DFT results

[r2SCAN meta-GGA] MgSnO2 in I4mm: one-third of the trace of the high-frequency dielectric tensor = 3.957, orientationally averaged refractive index in the long-wavelength limit = 1.989, birefringence (ne − no) = -0.035
[r2SCAN meta-GGA] InGaY2N4 in R3m (remark: doubtful): one-third of the trace of the high-frequency dielectric tensor = 6.848, orientationally averaged refractive index in the long-wavelength limit = 2.617
[DFT (PBEsol)] Rb2CaCl2Br2 in I4/mmm: one-third of the trace of the high-frequency dielectric tensor = 2.724, orientationally averaged refractive index in the long-wavelength limit = 1.650, birefringence (ne − no) = 0.018
[DFT (PBEsol)] ZnInAlSeTe3 in P1 (remark: doubtful): one-third of the trace of the high-frequency dielectric tensor = 9.403, orientationally averaged refractive index in the long-wavelength limit = 3.066
[r2SCAN+D3(BJ)-ATM] CaZn3Se3Te in R3m (remark: doubtful): one-third of the trace of the high-frequency dielectric tensor = 6.026, orientationally averaged refractive index in the long-wavelength limit = 2.455
[DFT-LDA] KNaAu2Te2 in Amm2: one-third of the trace of the high-frequency dielectric tensor = 6.133, orientationally averaged refractive index in the long-wavelength limit = 2.477
[DFT (PBEsol)] Cd3PbSe4 in R3m (remark: doubtful): one-third of the trace of the high-frequency dielectric tensor = 7.991, orientationally averaged refractive index in the long-wavelength limit = 2.827
[r2SCAN meta-GGA] CaGaAsO in P6_3mc, on the lattice of CaAlAsO (remark: doubtful: two programs disagree under PBEsol): one-third of the trace of the high-frequency dielectric tensor = 6.929, orientationally averaged refractive index in the long-wavelength limit = 2.632, birefringence (ne − no) = -0.577
[r2SCAN+D3(BJ)] KAgZnSeS in P-1: one-third of the trace of the high-frequency dielectric tensor = 4.787, orientationally averaged refractive index in the long-wavelength limit = 2.188
[r2SCAN+D3(BJ)] Mg2HgZnTe4 in Pmm2: one-third of the trace of the high-frequency dielectric tensor = 7.057, orientationally averaged refractive index in the long-wavelength limit = 2.656
[r2SCAN+D3(BJ)-ATM] CsNaPdH2 in I4mm, +0.75% biaxial strain in the (001) plane (remark: doubtful): one-third of the trace of the high-frequency dielectric tensor = 6.647, orientationally averaged refractive index in the long-wavelength limit = 2.578
[r2SCAN meta-GGA] Cs2ThBr2Cl3I in Fmm2: one-third of the trace of the high-frequency dielectric tensor = 2.844, orientationally averaged refractive index in the long-wavelength limit = 1.686
[DFT (PBEsol)] SrAg6F8 in R-3 (remark: doubtful): one-third of the trace of the high-frequency dielectric tensor = 4.170, orientationally averaged refractive index in the long-wavelength limit = 2.042
[DFT (PBEsol)] CaNb2O6 in C2/m: one-third of the trace of the high-frequency dielectric tensor = 4.290, orientationally averaged refractive index in the long-wavelength limit = 2.071; vs measured: CaNb2O6 (Pbcn): refractive index 2.07 (along a, alpha index)
[DFT (PBEsol)] K3Na3H4F2 in Cm: one-third of the trace of the high-frequency dielectric tensor = 2.650, orientationally averaged refractive index in the long-wavelength limit = 1.628
[AM05] Cs2TlPO4 in Imm2: one-third of the trace of the high-frequency dielectric tensor = 3.267, orientationally averaged refractive index in the long-wavelength limit = 1.808